Calculated properties

At the PBEsol level, Ca2RuSnO6 (P4/mmm) (on the lattice of Pb2RuSnO6) (remark: doubtful) shows a spin polarisation in the vicinity of the Fermi level of -35.48 % and a highest spin magnetic moment among all atomic sites of 1.330 Bohr magnetons.
According to PBEsol, Li2FeNiO4 (I-4m2) (-1.6% biaxial strain in the (110) plane) has a spin polarisation in the vicinity of the Fermi level of -50.95 %, a highest spin magnetic moment among all atomic sites of 2.666 Bohr magnetons, an E$_{strain}$ of 3.794 meV per atom and a direction-averaged in-plane stress σ$_{ip}$ (positive for tension) of -4.366 GPa.
At the optB86b-vdW level, orthorhombic Ti$_{2}$VHfO$_{8}$ (#35) (+0.5% equibiaxial strain in (100)) (remark: doubtful) shows a spin polarisation in the vicinity of the Fermi level of 91.58 %.
According to r2SCAN, Mn6FePd (Pm-3) (remark: not the ground state) has a spin polarisation in the vicinity of the Fermi level of -64.43 % and a highest spin magnetic moment among all atomic sites of 3.752 Bohr magnetons.
At the PBE+D3(BJ) level, ZrReS2Te2 (P-6m2) shows a spin polarisation in the vicinity of the Fermi level of 11.41 %.
At the r2SCAN level, tetragonal V$_{2}$LaKO$_{6}$ (#123) (remark: doubtful) shows a spin polarisation in the vicinity of the Fermi level of 99.89 %.
According to revPBE, tetragonal Mn$_{3}$Ba$_{2}$As$_{2}$O$_{2}$ (#119) (remark: doubtful) has a spin polarisation in the vicinity of the Fermi level of -49.68 %.
According to PBE, rhombohedral WCrCN (#160) (remark: doubtful) has a spin polarisation in the vicinity of the Fermi level of -75.19 %.
According to revPBE, cubic RuAlO$_{3}$ (#221) (remark: not the ground state) has a spin polarisation in the vicinity of the Fermi level of 10.71 %, a G$_{Hill}$ of 84.41 GPa, an aggregate Young's modulus Y (VRH) of 217.3 GPa, a C$_{11}$ of 283.0 GPa, a C$_{12}$ of 113.8 GPa and a C$_{44}$ of 84.28 GPa.
According to r2SCAN, PbRu2SnO6 (P4/mmm) has a spin polarisation in the vicinity of the Fermi level of -44.89 %.
According to PBEsol, orthorhombic VNb$_{2}$HfO$_{8}$ (#65) (uniaxial [001] strain of +0.8%) has a spin polarisation in the vicinity of the Fermi level of 63.63 %, a highest spin magnetic moment among all atomic sites of 1.470 Bohr magnetons, an E$_{strain}$ of 0.605 meV per atom and a uniaxial stress σ (positive in tension) of 2.143 GPa.
According to PBE, Cu2Co2N (P4/mmm) has a spin polarisation in the vicinity of the Fermi level of -84.41 % and a highest spin magnetic moment among all atomic sites of 1.605 Bohr magnetons.
At the PBE level, orthorhombic PtCeSi$_{2}$ (#63) (+0.5% equibiaxial strain in (100)) shows a spin polarisation in the vicinity of the Fermi level of 56.22 %, a highest spin magnetic moment among all atomic sites of 0.363 Bohr magnetons, an E$_{strain}$ of 0.658 meV per atom and a direction-averaged in-plane stress σ$_{ip}$ (positive for tension) of 1.099 GPa. As measured, unstrained PtCeSi2 (CeNiGe2-type orthorhombic, Cmcm) has an ordered moment of 0.45 μB (powder, for Ce, 0.3 K, neutron diffraction).
According to PBEsol, rhombohedral V$_{2}$ZrHf$_{2}$S$_{10}$ (#160) (remark: doubtful) has a spin polarisation in the vicinity of the Fermi level of 58.50 %.
According to PBE, hexagonal Mn$_{2}$Y$_{2}$N$_{3}$Cl$_{3}$ (#187) (remark: doubtful) has a spin polarisation in the vicinity of the Fermi level of 33.01 %.
At the PBE+U level, monoclinic AlCuSb$_{4}$O$_{12}$ (#10) (remark: doubtful) shows a spin polarisation in the vicinity of the Fermi level of -66.47 %.
At the SCAN level, cubic VLaO$_{3}$ (#221) (remark: doubtful) shows a spin polarisation in the vicinity of the Fermi level of 99.99 % and a highest spin magnetic moment among all atomic sites of 1.731 Bohr magnetons. In the lab, VLaO3 (distorted perovskite, Pnma) shows an ordered moment of 1.3 μB (for V, neutron scattering).
According to PBE, tetragonal VTiO$_{4}$ (#119) (remark: doubtful: differences from other cells or methods may come from unequal k-meshes, smearings or other settings) has a spin polarisation in the vicinity of the Fermi level of 95.46 %.
At the PBE level, rhombohedral Sb$_{2}$MnFeO$_{6}$ (#146) (remark: not the ground state; doubtful) shows a spin polarisation in the vicinity of the Fermi level of -48.23 %.
According to r2SCAN, tetragonal ZnCuMg$_{2}$O$_{4}$ (#123) (fixed Mg$_{2}$CdZnO$_{4}$ cell) (remark: doubtful) has a spin polarisation in the vicinity of the Fermi level of -44.00 % and a highest spin magnetic moment among all atomic sites of 0.604 Bohr magnetons.
At the PBE level, MgNiFe4O8 (R3m) (+2.25% shear strain between [11-20] and [0001]) shows a spin polarisation in the vicinity of the Fermi level of -12.37 %, a highest spin magnetic moment among all atomic sites of 3.858 Bohr magnetons and a shear stress component of 1.058 GPa.
According to PBE, Fe2Pt3 (I4/mmm) (remark: doubtful) has a spin polarisation in the vicinity of the Fermi level of -36.66 %.
At the PBEsol level, trigonal V$_{3}$Zr$_{3}$C$_{4}$ (#156) (fixed Zr$_{3}$Ti$_{3}$C$_{4}$ cell) shows a spin polarisation in the vicinity of the Fermi level of 28.56 % and a highest spin magnetic moment among all atomic sites of 0.883 Bohr magnetons.
At the PBE level, tetragonal FeCrLi$_{2}$O$_{4}$ (#119) shows a spin polarisation in the vicinity of the Fermi level of -15.03 % and a highest spin magnetic moment among all atomic sites of 3.672 Bohr magnetons.
At the PBE level, tetragonal CrVLu$_{2}$O$_{6}$ (#123) (remark: doubtful) shows a spin polarisation in the vicinity of the Fermi level of 33.16 %.
According to PBEsol, tetragonal Pt$_{3}$FeCo$_{4}$ (#139) (+3% biaxial (001) strain at constant perpendicular cell length) (remark: doubtful) has a spin polarisation in the vicinity of the Fermi level of -71.75 % and an E$_{strain}$ of 35.10 meV per atom.
At the PBE level, a sheet of TaVNb2S8 (-2.4% biaxial strain in its plane) (remark: doubtful) shows a spin polarisation in the vicinity of the Fermi level of 25.81 % and an E$_{strain}$ of 11.78 meV per atom.
According to rev-vdW-DF2, a sheet of V3SSe2Te3 (on the lattice of Pt3SSe2Te3) has a spin polarisation in the vicinity of the Fermi level of 78.91 % and a highest spin magnetic moment among all atomic sites of 1.520 Bohr magnetons.
At the PBEsol level, CsGaRe2O6 (P4/mmm) (remark: doubtful: the run may have ended in a false, metastable or unconverged electronic or spin state) shows a spin polarisation in the vicinity of the Fermi level of -8.63 % and a highest spin magnetic moment among all atomic sites of 0.030 Bohr magnetons.
According to r2SCAN, cubic VGe$_{3}$ (#223) (remark: doubtful) has a spin polarisation in the vicinity of the Fermi level of -12.00 %.
According to r2SCAN, rhombohedral FeRuBi$_{2}$O$_{6}$ (#146) (+2% equibiaxial strain in (0001)) has a spin polarisation in the vicinity of the Fermi level of 2.24 % and a highest spin magnetic moment among all atomic sites of 3.929 Bohr magnetons.
According to PBEsol, tetragonal RuPbSr$_{2}$O$_{6}$ (#123) has a spin polarisation in the vicinity of the Fermi level of -70.63 %.